First-principles data

r2SCAN predicts that Cd₂RuZn₃ [R3̄m, No. 166] has a volume per atom of 16.1 Å³/atom.
r2SCAN gives InAl₃N₃As [R3m, No. 160] (-0.75% (0001) biaxial strain) a volume per atom of 14.1 Å³/atom.
PBEsol gives CaZn₂P₂ [P3̄m1, No. 164] (uniaxial strain ε = +1.5% along [112̄0]) a volume per atom of 18.6 Å³/atom. In experiments on unstrained CaZn2P2 (P-3m1), the volume is 19.31 Å³/atom (diffraction).
vdW-DF-cx predicts that Rb2ZrCl6 [R-3] (+3.6% biaxial strain in the (11-20) plane) (remark: doubtful) has a volume per atom of 29.1 Å³/atom. In experiments on unstrained Rb2ZrCl6 (Fm-3m), the volume is 29.29 Å³/atom (diffraction).